Task: estimate the r²SCAN result for AgNO5Te (space group No. 60).
Answer: occupation n_5p per Te atom 1.9, occupied Te 5p band center relative to the valence band maximum -4.95 eV, occupation n_2p per O atom 4.7 and occupied O 2p band center relative to the valence band maximum -3.77 eV

Q: What does r²SCAN give for RuZn3 (space group I4/mmm)?
A: The plasma energy is 4.84 eV, the Fermi-surface rms average of v_F is 5.52 ×10⁵ m/s, the product of resistivity and mean free path is 12.2 ×10⁻¹⁶ Ω m², the ω_p,min is 4.39 eV, the largest principal plasma frequency is 5.64 eV and the ρλ product along the best axis is 9.01 ×10⁻¹⁶ Ω m².

Measurements on CaMoO6Sr2 (P21/c) find a band gap of 2.7 eV (powder, diffuse reflectance).
Q: What does HSE06 give for CaMoO6Sr2 (space group No. 14)?
A: The calculated band gap is 3.79 eV.

Q: What does r²SCAN give for AlBO4Sn (space group No. 62)?
A: The distance to the convex hull is 0.0 meV per atom, the atomization energy per atom is 6.03 eV atom⁻¹, the mass density is 4.60 g/cm^3 and the ΔH_f (incl. SOC) is -2.539 eV atom⁻¹.

Q: What does r2SCAN+rVV10 give for RhSiSr (space group No. 129)?
A: The CIELAB lightness is 72, the a* value is 5, the b* value is 14 and the CIE 1976 a,b chroma is 15.

Q: What does r2SCAN+rVV10 give for Br6Cs3Hg (space group No. 36)?
A: The average Bader volume of Cs is 39.6 Å^3, the average Bader volume of Hg is 22.3 Å^3 and the average Bader volume of Br is 40.5 Å^3.

Task: estimate the r2SCAN+rVV10 result for AsLa4NSe2 (space group No. 10).
Answer: occupation n_5d per La atom 1.8, La 5d-band center vs. E_F (occupied states) -2.76 eV, occupation n_4f per La atom 0.2, La 4f-band center vs. E_F (occupied states) -2.34 eV, occupation n_4s per As atom 1.4 and As 4s-band center vs. E_F (occupied states) -10.49 eV

Q: What does r²SCAN give for NbPdSi (space group No. 11)?
A: The avg. Im ε_inter for λ from 800 to 2500 nm is 34.

Q: What does r²SCAN give for As2C2Hf3Ti (space group No. 156)?
A: The average Bader volume of Hf is 12.4 Å^3, the average Bader volume of Ti is 9.4 Å^3, the average Bader volume of C is 14.9 Å^3 and the average Bader volume of As is 22.6 Å^3.

Q: What does r²SCAN give for Tl2Mn2CrS6 (space group C2/m)?
A: The Cr 3d-band center vs. E_F (occupied states) is -2.73 eV, the occupation n_3p per S atom is 4.7 and the S 3p-band center vs. E_F (occupied states) is -3.47 eV.

Q: What does r²SCAN give for Al3Co3Si (space group No. 166)?
A: The magnetization is 0.19 T and the spin polarization ratio at the Fermi level is 20 %.

Task: estimate the r²SCAN result for Hf2N6NbZr3 (space group No. 12).
Answer: CIELAB lightness 93, a* value -1, b* value 7 and CIE 1976 a,b chroma 7